Simulation summary

DFT-PBEsol gives Sr2AlAsO6 (Fm-3m) (remark: without LO-TO splitting) an ω_max(Γ) of 786 cm⁻¹.

MS-B86bl predicts that W2TiMoSe8 (tungsten titanium molybdenum selenide) (Pmm2, orthorhombic) (applied [010]–[100] shear of +2.25%) has a computed band gap Eg of 0.00 eV.

r2SCAN+SOC predicts that C1 N3 Zr4 (R-3m, rhombohedral) (at 3 GPa) has a mean atomic volume of 12.2 Å³/atom.

DFT (LDA) predicts that intermetallic Mg3Zn2Cu (Cmmm, orthorhombic) has a computed band gap Eg of 0.00 eV.

BLYP+D3 gives BaInP (P3m1) a lowest zone-center optical phonon frequency (negative if imaginary) of 84.87 cm⁻¹.

DFT-PBEsol predicts that intermetallic Ta3Mo (Cmcm, orthorhombic) (using the V3Mo cell parameters) has a mean density of states in a window of roughly ±0.2 eV centred on EF of 0.704 states/eV per atom.

DFT-PBEsol gives Sc3In3GaN7 (R3m) (-0.5% biaxial strain in the (0001) plane) a mean atomic volume of 11.4 Å³/atom.

PBEsol+DMFT predicts that 2H-CuAlO2 (P63/mmc) has a largest persistent d-electron local moment in the paramagnet of 0.000 μB and a largest instantaneous d-electron local moment of 0.365 μB.

HISS predicts that IrAgCu2 (P4/mmm) (at 2.5 GPa) has a computed band gap Eg of 0.00 eV.

DFT-PBEsol predicts that As6 Ga7 P1 (I-4m2, tetragonal) (remark: doubtful) has a static εr of 15.5.

optB88-vdW gives K2SrCdCl6 (Fm-3m) a mean atomic volume of 31.7 Å³/atom.

DFT-PBEsol predicts that intermetallic Y2ZnIn (P4/mmm, tetragonal) has a bulk modulus K of 67 GPa.

DFT-r2SCAN predicts that intermetallic ScPd2Cu (I4/mmm, tetragonal) has a basal-plane resistivity due to electron-phonon scattering at 300 K of 9.513 μΩ·cm, a phonon-limited resistivity along the c axis at 300 K of 5.108 μΩ·cm, an electron-phonon coupling constant λ of 0.161 and a conduction-electron mean free path at 300 K of 19.05 nm.

DFT-r2SCAN predicts that Hf2TiC3 (hafnium titanium carbide) (I4/mmm, tetragonal) has a mean density of states in a window of roughly ±0.2 eV centred on EF of 0.123 states/eV per atom, a direction-averaged Drude plasma frequency of 3.336 eV, a bare in-plane plasma frequency ωp,ab of 3.267 eV, a Drude plasma energy ħω_p along the c axis of 3.468 eV, a directionally averaged resistivity–mean free path product of 28.99 10⁻¹⁶ Ω m² and a (ρλ)_ab of 30.19 10⁻¹⁶ Ω m².

DFT-HSE06 gives C1 Ge2 Si1 Sn4 (Amm2, orthorhombic) (+0.8% axial strain in the [100] direction) (remark: without LO-TO splitting) an ω_max(Γ) of 516 cm⁻¹.

DFT-PBEsol predicts that Ag2Cu3 (R-3m) has a c33 of 199.6 GPa, a c44 of 35.54 GPa, a direction-averaged Drude plasma frequency of 6.833 eV, a bare in-plane plasma frequency ωp,ab of 7.122 eV, a Drude plasma energy ħω_p along the c axis of 6.213 eV and a directionally averaged resistivity–mean free path product of 10.33 10⁻¹⁶ Ω m².

PET-OMat-S (machine-learned potential) predicts that Ag2 Ge1 S2 Te1 (Cmc2_1, orthorhombic) has a bulk modulus K of 46 GPa.

WC predicts that Pb3Ge5 (lead germanide) (Amm2, orthorhombic) has a mean density of states in a window of roughly ±0.2 eV centred on EF of 0.200 states/eV per atom.

WC predicts that intermetallic BaY2Ag3 (P4/mmm, tetragonal) has a mean density of states in a window of roughly ±0.2 eV centred on EF of 0.744 states/eV per atom.

DFT-HSE06 gives Fe3PbGe2 (iron lead germanide) (P-6m2, hexagonal) (using the Fe3Sn2Pb cell parameters) (remark: without LO-TO splitting) an ω_max(Γ) of 210 cm⁻¹.

PET-OMat-S (machine-learned potential) predicts that intermetallic Mg2CuIn (Cmmm, orthorhombic) has a bulk modulus K of 52 GPa.

DFT-PBEsol gives CsYSSe (R3m) (remark: without LO-TO splitting) an ω_max(Γ) of 249 cm⁻¹.

rVV10 predicts that BaTlSCl (R3m) has a mean atomic volume of 33.8 Å³/atom.

rVV10 predicts that TaWS3Te (P3m1) (+1% uniaxial strain along [1-100]) (remark: without LO-TO splitting) has an ω_max(Γ) of 374 cm⁻¹.

DFT-r2SCAN predicts that SrZnAl2O5 (C2) has a lowest zone-center optical phonon frequency (negative if imaginary) of 31.26 cm⁻¹, a direction-averaged optical dielectric constant of 3.318 and a n∞ (orientational average) of 1.822.

HSE03 gives MnNi7 (Fm-3m) a mean atomic volume of 11.3 Å³/atom.

PBEsol+D3 gives C1 Ge4 Sn1 (I-4m2, tetragonal) (at 3 GPa) a mean atomic volume of 19.6 Å³/atom.

SevenNet-l3i5 (machine-learned potential) gives Ag1 Cd1 Cu1 Si1 Te4 (I-4, tetragonal) a mean atomic volume of 30.4 Å³/atom.

DFT-r2SCAN gives Cd3 Se1 Te5 Zn3 (P3m1, trigonal) (+1% axial strain in the [0001] direction) an elastic strain energy of 0.707 meV/atom and a stress along the uniaxial loading direction (positive for tension) of 0.736 GPa.

DFT-PBEsol gives RbAgAu2Se2 (C2/m) (on the lattice of CsAgAu2Se2) a static εr of 10.6.

SG4 gives TiVMoRu (F-43m) (on the lattice of TiVMoCo) a mean density of states in a window of roughly ±0.2 eV centred on EF of 0.684 states/eV per atom, an average Fermi velocity of 4.497 10⁵ m/s, a direction-averaged Drude plasma frequency of 6.240 eV and a directionally averaged resistivity–mean free path product of 7.307 10⁻¹⁶ Ω m².

r2SCAN+SOC gives Ca3AuN (Pm-3m) (+2.4% uniaxial strain along [001]) a mean atomic volume of 22.4 Å³/atom. As measured, unstrained Ca3AuN (Pm-3m) has a volume of 22.42 Å³/atom (diffraction).